Calculated properties

CoF6Sr [R-3m, #166] | LDA+U | total magnetic moment per atom: 0.62 μB per atom
CdS2Sn [C2/m, #12] | HSE | mean atomic volume: 22.5 Å³ per atom
Ge2PbSnTe6 [P312, #149], biaxially strained by +1% in the (0001) plane, cell otherwise fixed | LDA (remark: without LO-TO splitting) | maximum zone-center phonon frequency (no LO-TO splitting): 268 cm-1
Y2In2SeS5 [P1] | SevenNet-0 (machine-learned potential) | Hill shear modulus: 16.87 GPa | Hill-averaged Young's modulus: 46.64 GPa | maximum zone-centre phonon frequency ω_max of the modelled cell: 296.0 cm-1 | E_mix (ref. YInSe3 and YInS3, both R3c): 4.044 meV atom⁻¹ | Poisson's ratio (Hill): 0.382 | polycrystalline longitudinal elastic wave velocity v_l: 4.540 km/s
SrRu2GeAs [I4mm], +2% biaxial strain in the (001) plane | r²SCAN | mean atomic volume: 19.6 Å³ per atom
C4NbTa2Ti [Pmm2, #25] | r²SCAN | mean atomic volume: 10.9 Å³ per atom
BiOSbSe2 [Cmc2_1, #36] | SevenNet-l3i5 (machine-learned potential) | mean atomic volume: 24.0 Å³ per atom
C6H4ClNO2 [P1, #1], under 1 GPa | HSE06+D3(BJ) (remark: without LO-TO splitting) | maximum zone-center phonon frequency (no LO-TO splitting): 3256 cm-1
HfMnPdTi [P4mm, #99] | HSE (remark: without LO-TO splitting) | maximum zone-center phonon frequency (no LO-TO splitting): 317 cm-1
Cu2NiO4Si [P2/m, #10], uniaxial strain ε = -0.8% along [001] | HSE | length of lattice vector a: 5.111 angstrom | b-axis length: 2.818 angstrom | lattice parameter c: 5.861 angstrom | theoretical density: 5.741 g cm⁻³ | average nearest-neighbour interatomic distance: 1.829 angstrom | minimum distance from Cu to its nearest neighbors: 1.849 angstrom
CaAuAs [P63mc], on the lattice of CaAuSb | GGA-PBEsol (remark: without LO-TO splitting) | maximum zone-center phonon frequency (no LO-TO splitting): 204 cm-1
C3Si6Sn [Cm, #8] | HSE | E_form: 0.35 eV/atom
KRb3Ag2Sb2 [Pm] | r²SCAN | E_form: -0.49 eV/atom
tetragonal WO3 [P4/ncc], -1.5% uniaxial strain along [110] | AM05 | calculated bandgap: 1.00 eV; vs experiment: unstrained WO3 (P21/c): band gap = 2.8 eV (approximate)
As3CdFeSbSn2 [Cm, #8] | r²SCAN (remark: not the ground state) | total magnetic moment per atom: 0.49 μB per atom
Ir2PtTi3 [P4/mmm, #123], (001) biaxial strain, ε = -2.4% | HISS+SOC | calculated bandgap: 0.00 eV
Pd2Ti [I4/mmm, #139], ε = +3% along [100], all other strain components zero | vdW-DF2 | lowest zone-center optical phonon frequency (negative if imaginary): 103.0 cm-1
Ba4CaSe5 [R-3m, #166], +3.38% [0001]/[1-100] shear strain | GGA-PBEsol | lowest zone-center optical phonon frequency (negative if imaginary): 39.74 cm-1 | mean clamped-ion dielectric constant: 5.637 | long-wavelength refractive index n_∞ averaged over polarisation directions: 2.374
AuC2Rb [P4_2/mmc, #131] | GGA-PBEsol | maximum zone-centre phonon frequency ω_max of the modelled cell: 2001 cm-1
C3HfNbTi [I4mm, #107] | GGA-PBEsol | lowest zone-center optical phonon frequency (negative if imaginary): 164.5 cm-1 | phonon-limited basal-plane resistivity at 300 K: 21.07 micro-ohm cm | c-axis electron-phonon resistivity at 300 K: 16.81 micro-ohm cm | e-ph coupling constant: 0.456 | electronic mean free path at T = 300 K: 7.002 nm
MgO8Sb4 [P-1, #2] | OFR2 | harmonic average of the effective mass of holes over crystal directions: 1.520 mₑ
1T-NbSe2 [P-3m1], at 2 GPa | BEEF-vdW | mean atomic volume: 21.8 Å³ per atom; vs experiment: NbSe2 (P-6m2) at ambient pressure: volume = 21.56 Å³/atom (diffraction)
As3Ga3In2Sb2 [Imm2, #44] | HSE | calculated bandgap: 0.28 eV
AlAsHNa [P6_3mc, #186], uniaxial strain ε = -1% along [11-20] | PET-OMAD-S (machine-learned potential) | E(ε) − E(0): 0.508 meV atom⁻¹ | uniaxial normal stress (compression negative): -0.855 GPa
Cd2InKSe2Te2 [Fmm2, #42] | r²SCAN+D3(BJ)-ATM | m_e*: 0.14 mₑ
CaH6LuNa [P-6, #174], (0001) biaxial strain, ε = -0.5% | GGA-PBEsol (remark: without LO-TO splitting) | maximum zone-center phonon frequency (no LO-TO splitting): 1222 cm-1
Co3Ti4W [P4/mmm, #123] | GGA-PBEsol | stiffness matrix element C33: 313.4 GPa | stiffness matrix element C44: 58.76 GPa | Poisson's ratio (Hill): 0.366 | polycrystalline longitudinal elastic wave velocity v_l: 5.633 km/s | transverse acoustic velocity v_T in polycrystalline form: 2.592 km/s | Debye temperature from elastic constants: 366.0 K
AlCHf2 MAX phase | PBEsol+SOC | density of electronic states g(E) within roughly 0.2 eV on either side of the Fermi level: 0.303 states/eV per atom
PtSSe3Zr [P3m1, #156], (0001) biaxial strain, ε = +0.75% | HSE06+D3(BJ) | mean atomic volume: 21.5 Å³ per atom
InNbTi [I4mm, #107] | HSE | density of electronic states g(E) within roughly 0.2 eV on either side of the Fermi level: 0.849 states/eV per atom | ⟨v_F⟩: 3.159 10⁵ m/s
Au5Cr2Pt [I4/mmm, #139] | PET-OMat-S (machine-learned potential) | E_form: 0.00 eV/atom
Ba2CuF2O2 [I4/mmm, #139] | r²SCAN | length of lattice vector a: 3.909 angstrom | lattice parameter c: 14.64 angstrom | theoretical density: 6.060 g cm⁻³ | average nearest-neighbour interatomic distance: 2.386 angstrom | minimum distance from F to its nearest neighbors: 2.708 angstrom | longest center-to-vertex distance in the F coordination polyhedron: 2.885 angstrom